SrMoF6 (C2/m, No. 12) by DFT-PBEsol => cell volume per atom 14.3 Å^3/atom
Ti2NbMoSe8 (Cm, No. 8) by rVV10 => cell volume per atom 22.5 Å^3/atom
Al2Ga2S5Se (C2, No. 5) by SevenNet-l3i5 (machine-learned potential) => cell volume per atom 18.7 Å^3/atom
He (Fm-3m) by PET-OMat-S+D3(BJ) (machine-learned potential) => cell volume per atom 11.2 Å^3/atom
CrPd3Au (C2/c), no spin by DFT-PBEsol => cell volume per atom 14.3 Å^3/atom
Lu3Co2Zn (P4/mmm, No. 123) by PET-OMat-S (machine-learned potential) => cell volume per atom 18.8 Å^3/atom
SnHg3Se4 (I-42m, No. 121), -1% strain applied along the [100] axis by MACE-MPA-0 (machine-learned potential) => cell volume per atom 33.3 Å^3/atom
AgSbSe (Pnma, No. 62), -0.8% strain applied along the [001] axis by DFT-PBEsol => cell volume per atom 28.5 Å^3/atom
La2Cd6SiGe (Amm2) by PET-OMat-S (machine-learned potential) => cell volume per atom 24.3 Å^3/atom
Pd (Fm-3m), +0.75% biaxial strain in the (111) plane by GFN1-xTB (tight binding) => cell volume per atom 15.9 Å^3/atom [experiment: unstrained Pd (Fm-3m): volume = 14.75 Å³/atom (diffraction)]
FeMo (P4/nmm, No. 129) by PET-OMat-S (machine-learned potential) (remark: not the ground state) => cell volume per atom 13.7 Å^3/atom
Cd7BeS6Se2 (P3m1) by DFT-HSE06 => cell volume per atom 24.9 Å^3/atom
Ba2Sr4N3H3 (C2/m, No. 12), +1% equibiaxial strain in (010) by DFT-PBEsol => cell volume per atom 20.1 Å^3/atom
Ga3B5N6Sb2 (Pm, No. 6), 5 GPa by PET-MAD-S 1.6 (machine-learned potential) (remark: doubtful: it relaxed to a cell whose proportions differ from the given one's by over 8%) => cell volume per atom 12.3 Å^3/atom
Co4PdRu3 (P-6m2, No. 187) by DFT-PBEsol (remark: not the ground state) => cell volume per atom 12.1 Å^3/atom
C6H8N2O2 (P21/c, No. 14) by r2SCAN+D3(BJ)-ATM => cell volume per atom 8.5 Å^3/atom [experiment: volume = 8.64 Å³/atom (173 K, diffraction)]
Ni5PdAl2 (I4/mmm, No. 139) by DFT-PBEsol => cell volume per atom 11.5 Å^3/atom
Ga3Al2As5 (I-4m2), -1.5% uniaxial strain along [100] by PET-MAD-S 1.6 (machine-learned potential) => cell volume per atom 22.7 Å^3/atom
Rb2SiH5F (I4mm, No. 107) by AM05 => cell volume per atom 15.4 Å^3/atom
Li4SiGeS6 (Cm) by vdW-DF-cx => cell volume per atom 20.0 Å^3/atom
LaYMn4Si4 (Cmmm, No. 65) by DFT-r2SCAN => cell volume per atom 16.6 Å^3/atom
Ba2MoAgO6 (C2/m, No. 12) by MACE-MPA-0 (machine-learned potential) => cell volume per atom 15.2 Å^3/atom
Zn5HgS6 (P1) by DFT-PBEsol => cell volume per atom 18.2 Å^3/atom
Na4Si3Ge (Pmm2), -1% biaxial strain in the (010) plane by DFT-PBEsol => cell volume per atom 23.4 Å^3/atom
SbS (P-3m1, No. 164) by DFT (LDA) (remark: doubtful: it relaxed to a cell whose proportions differ from the given one's by over 8%) => cell volume per atom 24.1 Å^3/atom
NbW5Mo6 (Immm, No. 71) by DFT-PBEsol => cell volume per atom 15.6 Å^3/atom
IrCuO4 (Cmmm, No. 65) by N12 (remark: doubtful) => cell volume per atom 10.3 Å^3/atom
chalcopyrite silver aluminum sulfide, 3 GPa by DFT-r2SCAN => cell volume per atom 20.4 Å^3/atom [experiment: AgAlS2 (I-42d) at ambient pressure: volume = 20.80 Å³/atom (diffraction)]
MnCoPtAl (F-43m, No. 216), +0.5% equibiaxial strain in (110) by SevenNet-l3i5 (machine-learned potential) => cell volume per atom 13.4 Å^3/atom
AgCuS2 (P21/c) by DFT-r2SCAN => cell volume per atom 18.0 Å^3/atom
YBa2Ag3O6 (P4/mmm, No. 123) by DFT-PBEsol => cell volume per atom 16.6 Å^3/atom
Co3Al2Si (P4/mmm, No. 123), without spin polarization by DFT-PBEsol => cell volume per atom 11.0 Å^3/atom